compound	symmetry	system	observed	functional	remark	result
Sr3ZnAl3Si2	#189	-	-	DFT (PBEsol)	-	G_Hill 35.60 GPa; E_VRH 87.86 GPa; C11 89.31 GPa; C12 37.64 GPa; C13 35.10 GPa; C33 101.7 GPa
C2BiSbO6	#160	-	-	MACE-MPA-0+D3(BJ) (machine-learned potential)	-	ΔHf -1.38 eV atom⁻¹
Hf3NiN	#63	-	-	r2SCAN meta-GGA	-	lowest optical phonon frequency at Γ (imaginary shown as negative) 82.59 cm-1
ScPdNi4	F-43m	-	-	DFT (PBEsol)	-	atomic volume 12.4 Å3/atom
anatase (TiO2)	-	-	highest zone-centre phonon = 639 cm⁻¹ (anatase, powder, Raman)	DFT (PBEsol)	without LO-TO splitting	maximum zone-center phonon frequency (no LO-TO splitting) 620 cm-1
TiWSi2O8	Imm2	-	-	rVV10	-	net spin moment 0.05 μB/atom
Ca4Po3Te	#221	+2.4% (001) biaxial strain	-	HSE06 hybrid DFT	-	computed smallest valence-to-conduction band gap at the same k-point 2.253 eV
K2Ba2BiSb	P-4m2	-	-	r2SCAN meta-GGA	without LO-TO splitting	maximum zone-center phonon frequency (no LO-TO splitting) 128 cm-1
PtCu	Pmma	-	-	EAM (force field)	doubtful: it relaxed to a cell whose proportions differ from the given one's by over 8%	atomic volume 12.7 Å3/atom
PtAg3	#221	+3% uniaxial strain parallel to [111]	-	HSE06 hybrid DFT	-	DOS near EF (about ±0.2 eV) 0.243 states/eV per atom; strain energy 6.299 meV/atom; uniaxial stress σ (positive in tension) 4.235 GPa
Ag2GeCdCl6	#146	-	-	MACE-MPA-0 (machine-learned potential)	-	G_Hill 8.03 GPa; E_VRH 22.45 GPa; C11 52.23 GPa; C12 34.75 GPa; C13 29.36 GPa; C33 43.08 GPa
PtCd	P4/mmm	-	-	r2SCAN meta-GGA	-	basal-plane resistivity scaling figure of merit (ρ0λ) 12.66 10⁻¹⁶ Ω m²; ρλ along the c-axis 9.390 10⁻¹⁶ Ω m²
CsKAg2O4	C2	-	-	SevenNet-l3i5 (machine-learned potential)	-	atomic volume 23.7 Å3/atom
Ir2RhZn	I-4m2	-	-	DFT-LDA	-	atomic volume 13.5 Å3/atom
PbAs2S4	R-3m	-	-	r2SCAN+rVV10	-	computed E_gap 1.06 eV
SnRuGe	#216	-	-	DFT (PBEsol)	-	atomic volume 19.0 Å3/atom